With r²SCAN+U, we obtain for TbMnO4 [I41/amd] (remark: 4f moments left out) a largest atomic magnetic moment of 1.53 Bohr magnetons, a volume magnetization μ0M of 0.00 T and an energy gain of the FM state over the most stable alternative spin configuration of -6 meV per magnetic atom. Calculations on CaIrGe3 [I4mm] with DFT-r2SCAN yield a ΔEf of -0.5 eV per atom. Calculations on chalcopyrite BeGeP2 (110) (sites: 1) with the study of adsorption in the RPA (on RPBE's orbitals and r²SCAN's structures) yield a CO adsorption energy (RPA) of -0.46 eV. Calculations on GeSi7 [I213] with DFT-r2SCAN yield a ρ_calc of 2.74 g/cc, an energy relative to competing phases of 5 meV atom⁻¹ and an energy of cohesion of 4.57 eV per atom. With DFT-HSE06, we obtain for Ca3Cu12RhSn16O48 [P1] a mean atomic volume of 11 Å3/atom. Calculations on InGa2As3 [Cc] with r²SCAN+rVV10 yield a hydrogenic donor binding energy of 2.5 meV, a donor Bohr radius of 199.8 Å and a static dielectric constant for point-charge screening of 14.4. With DFT-r2SCAN, we obtain for the (001) facet of Ba3(PSe4)(PO4) [P-1] a surface formation energy of 0.2 J/m². With r²SCAN+rVV10, we obtain for BaY2S4 [Pnma] a mean atomic volume of 25 Å3/atom. Calculations on a vanadium-for-scandium substitution in Sc6WO12 [R-3] with the study of a defect in HSE06 (with r²SCAN's lattice and size correction) yield a HSE06 donor ionization energy of 2.17 eV, an acceptor transition level of the defect above the valence band maximum (HSE06) of 3.90 eV and a HSE06 trap depth of the deepest defect level, relative to the nearest band edge of 2.17 eV. With r²SCAN+U, we obtain for Ga7Ti8IrF48 [P-1] (remark: the magnetic order is undecided) a total magnetic moment per atom of 0.1 μB/atom. Calculations on molybdenum disulfide (MoS2) [P63/mmc] with DFT-r2SCAN yield a bulk elastic modulus of 42 GPa. As measured, MoS2 (P63/mmc) has a bulk modulus of 53.4 GPa (powder, energy-dispersive synchrotron XRD in a diamond anvil cell). With DFT-r2SCAN, we obtain for NbCoB2 [Pnma] a mean atomic volume of 10 Å3/atom. In the lab, it shows a volume of 9.72 Å³/atom (diffraction). Calculations on CuCoS2 [R3m] with r²SCAN+rVV10 yield a ρ_calc of 5.35 g/cc, an energy relative to competing phases of 56 meV atom⁻¹ and an energy of cohesion of 4.23 eV per atom. With band alignment (HSE06, as a correction to r²SCAN+rVV10), we obtain for the (101) surface of AgCd2AlSe4 [I-42m] a HSE06 limiting barrier height for carriers from GaAs of -0.58 eV, a hybrid-functional (HSE06) hole barrier ΔEv from GaAs for the most stable surface of 0.99 eV and an E_CBM − E_CBM(GaAs) for the most stable facet in HSE06 of -0.58 eV. Calculations on the (10-2) surface of AgCu7Ga8O16 [P1] with DFT-r2SCAN (remark: may be polar) yield a surface formation energy of 1.0 J/m². Calculations on a platinum-for-germanium substitution (Pt_Ge) in CaIrO3-type magnesium metagermanate with the study of a defect (r²SCAN, against HSE06's band edges, with one trapped carrier's self-interaction removed) yield a ΔHf of the defect at EF = E_VBM + Eg/2 in its most favorable growth limit of 0.31 eV. Calculations on BaY2NiO5 [Immm] with r²SCAN+U yield a bulk elastic modulus of 144 GPa. Calculations on Zn3WN4 [Pmn21] with DFT-r2SCAN yield a ρ_calc of 7.43 g/cc, an energy relative to competing phases of -188 meV atom⁻¹ and an energy of cohesion of 4.36 eV per atom. Calculations on NaTbO2 [I41/amd] with DFT-HSE06 (remark: 4f levels left out) yield a calculated energy band gap of 5.7 eV. Calculations on chalcopyrite copper indium diselenide with HSEsol yield a mean atomic volume of 24 Å3/atom. Experimentally, it has a volume of 24.30 Å³/atom (293 K, diffraction). With DFT-r2SCAN, we obtain for Co4Al20C [P-42m] (no spin) a mean atomic volume of 15 Å3/atom. Calculations on Ba6Ru3O12Cl2 [P-3m1] with DFT-r2SCAN yield a mean atomic volume of 19 Å3/atom. In the lab, it shows a volume of 18.99 Å³/atom (diffraction). Calculations on A15 niobium-germanium with DFT-r2SCAN yield a bulk elastic modulus of 184 GPa. With DFT-r2SCAN, we obtain for Co2Ir [P63/mmc] a bulk elastic modulus of 263 GPa. With DFT-r2SCAN, we obtain for Heusler Co2HfAl a mean formation energy of a set of vacancies of 1.76 eV. Calculations on Ta5NbC4 [C2/m] with DFT-r2SCAN yield a ρ_calc of 13.49 g/cc, an energy relative to competing phases of 85 meV atom⁻¹, an energy of cohesion of 8.29 eV per atom and a N(EF) of 0.23 per eV per atom. With r²SCAN+rVV10, against HSE06's band edges, we obtain for a phosphorus-for-sulfur substitution (P_S) in HgCd3S4 [P-43m] a trap depth of the deepest defect level, relative to the nearest band edge of 0.65 eV, a donor transition level below the conduction band minimum of 1.17 eV, an acceptor ionization energy ΔEA from the valence band edge of 0.65 eV, a classical capture barrier of 0.47 eV and an E_peak of the acceptor emission of 0.73 eV. With r²SCAN+rVV10, we obtain for gold(II) sulfate (AuSO4) [Pbca] a ρ_calc of 5.63 g/cc, an energy relative to competing phases of -119 meV atom⁻¹ and an energy of cohesion of 3.99 eV per atom. Calculations on Sc6FeSb2 [P-62m] with DFT-r2SCAN yield a ΔEf of -0.6 eV per atom. With DFT-r2SCAN, we obtain for weberite-type Pr3NbO7 (remark: 4f moments left out) a total magnetic moment per atom of 0.0 μB/atom. With DFT-r2SCAN, we obtain for NaNiC2 [Amm2] a total magnetic moment per atom of 0.0 μB/atom. With DFT-r2SCAN, we obtain for Mn4Sb3Te [P-6m2] a shear modulus G of 28 GPa and a Young modulus of 71 GPa.